Benchmark for Ba2NiSi3 (P-62m)

Lattice constant a
- calculated, DFT-r2SCAN: 11.43 Å
- lab: 11.392 Å (293 K)

Lattice constant c
- calculated, DFT-r2SCAN: 3.884 Å
- lab: 3.938 Å (293 K)